DFT results

crystal & symmetry & case & method & remark & calculated lowest direct bandgap [eV] & experiment \\
\hline
α-SnO & No. 129 & - & HSE06 & - & 2.69 & smallest direct gap 2.27 eV \\
wittichenite (BiCu$_{3}$S$_{3}$) & - & - & r²SCANh & - & 1.78 & BiCu3S3 (P212121): smallest direct gap 1.18 eV (film, 80 K, optical absorption onset) \\
K2Mg(CO3)2 & R-3m & - & r²SCAN0 & - & 7.56 & - \\
Cd$_{4}$As$_{2}$I$_{3}$ & No. 205 & - & r²SCANh & - & 2.29 & - \\
AlVTe$_{2}$O$_{8}$ & No. 14 & geometry from r2SCAN plus rVV10 nonlocal correlation & HSE06 with spin-orbit coupling & - & 3.93 & band gap 2.9 eV (UV-vis diffuse reflectance) \\
K$_{2}$AgIn$_{3}$Se$_{6}$ & No. 15 & - & r²SCAN0 & - & 3.05 & - \\
Pb$_{2}$O$_{3}$ & No. 14 & - & HSEsol & - & 2.29 & - \\
zinc-blende BP & - & structure from r2SCAN relaxation & CAM-B3LYP & - & 7.20 & BP (F-43m): smallest direct gap 4.25 eV (film, photo- and electroreflectance) \\
K3CdB5O10 & P21/c & on the r2SCAN structure & LAK & - & 4.39 & - \\
α-Dy$_{2}$S$_{3}$ & - & structure from r2SCAN relaxation & G0W0 from HSE06 & 4f levels left out & 2.11 & band gap 1.77 eV (orthorhombic) \\
bismuthinite (Bi$_{2}$S$_{3}$) & No. 62 & geometry from r2SCAN plus rVV10 nonlocal correlation & HISS & - & 2.27 & Bi2S3 (Pnma): smallest direct gap 1.7 eV (electrodeposited film) \\
Ba$_{3}$Dy$_{2}$P$_{4}$S$_{16}$ & No. 60 & structure from r2SCAN relaxation & an optimally tuned hybrid & 4f levels left out & 4.26 & - \\
B1 SrTe & - & - & r2SCAN & - & 2.91 & smallest direct gap 3.6 eV (optical spectroscopy) \\
Ba3V2O8 & R-3m & - & B3LYP & - & 5.84 & band gap 3.8 eV (powder, diffuse reflectance) \\
Sn$_{2}$P$_{2}$Se$_{6}$ & No. 14 & - & HSE06 & - & 2.12 & band gap 1.73 eV (single crystal) \\
Ba$_{2}$YGaTe$_{5}$ & No. 36 & geometry from r2SCAN plus rVV10 nonlocal correlation & G0W0 from HSE06 & - & 1.63 & band gap 1.08 eV (powder, diffuse reflectance) \\
BiTeCl & No. 186 & geometry from r2SCAN plus rVV10 nonlocal correlation & LC-ωPBE & - & 5.91 & band gap 0.77 eV (an absorption edge that doping may raise slightly, at 5 K, by infrared transmission, on thin flakes) \\
ErPO$_{4}$ & No. 141 & - & LAK & 4f levels left out & 6.90 & - \\
NaSmP2S6 & P21/c & on the r2SCAN structure & B3LYP & 4f levels left out & 4.27 & - \\
rhombohedral CrBr$_{3}$ & - & - & HSEsol & - & 3.20 & optical gap 1.68 eV (4.2 K, optical absorption) \\
Ni$_{3}$TeO$_{6}$ & No. 146 & - & B3LYP & - & 3.52 & band gap 2.6 eV (single crystal, optical transmittance) \\
Sb$_{5}$O$_{7}$I & No. 14 & - & r²SCAN, corrected for spin-orbit coupling & - & 2.87 & optical gap 3.3 eV (2MC, single crystal, 298 K, optical absorption edge) \\
SrMg3SiN4 & I41/a & - & r²SCAN0 & - & 5.33 & - \\
monoclinic ZrO$_{2}$ & No. 14 & - & r²SCANh & - & 5.09 & smallest direct gap 5.3 eV (monoclinic, electron energy loss spectroscopy) \\
K$_{3}$Ta$_{2}$AsS$_{11}$ & No. 9 & - & r2SCAN & - & 2.21 & optical gap 2.21 eV (powder, electronic absorption spectroscopy) \\